Task: estimate the MS-B86bl result for S substituting for N (site 7 of 8) in Mo5Cr3N8 (P3m1) (4.17% S).
Answer: density of states within about 0.4 eV of the Fermi energy 0.529 states/eV per atom

Q: What does SevenNet-0 (machine-learned potential) give for CoPdNi2Si4 (Pm, No. 6)?
A: The shear modulus (VRH average) is 35.59 GPa, the polycrystalline Young's modulus (Hill) is 99.40 GPa and the Voigt-Reuss-Hill Poisson ratio ν_VRH is 0.397.

Q: What does HSE06 give for the (100) YCuBi2 surface (P4/nmm, No. 129) (9.0 Å film) (remark: doubtful: it includes the strain energy of another functional's geometry)?
A: The E_surf is 0.7 J/m2.

Q: What does HSE06 give for As-site Ge (Ge_As) in LiSeAsS (Cm, No. 8) (1 in 8)?
A: The calculated energy gap between occupied and unoccupied states is 0.000 eV.

Task: estimate the PBEsol result for the (10-10) ZrIrAs surface (P-62m, No. 189) (22.7 Å film).
Answer: mean nearest-neighbour distance 2.568 Å, vertical distance between the film's topmost and bottommost nuclei 21.41 Å and smallest interatomic separation 2.466 Å

Q: What does HSE06 give for a neutral La vacancy in LaPtAs (P63/mmc) (24-atom cell, from the pure elements) (remark: doubtful: it includes the strain energy of another functional's geometry)?
A: The formation energy is 5.3 eV.

As measured, Na3NiF6 (P21/c) has a = 5.44, b = 5.67 Å (diffraction, on the paper's own axes).
Task: estimate the HSE06 result for Na3NiF6 (P21/c, No. 14).
Answer: lattice parameter a 5.423 Å, lattice constant b 5.755 Å and c-axis lattice parameter 9.403 Å

Task: estimate the r2SCAN result for LaAuGa2 (C2/m).
Answer: lattice parameter a 7.533 Å, lattice constant b 4.352 Å, c-axis lattice parameter 5.969 Å, mass density 8.895 g cm⁻³, mean nearest-neighbour distance 2.765 Å and average distance from Ga to its 10 nearest neighbors 2.979 Å